rock-salt AgCl (space group #225), (110)-plane biaxial strain: +1.5% by PBE+D3(BJ) -> average volume per atom 21 Å3/atom [lab value: unstrained AgCl (Fm-3m): volume = 21.33 Å³/atom (diffraction)]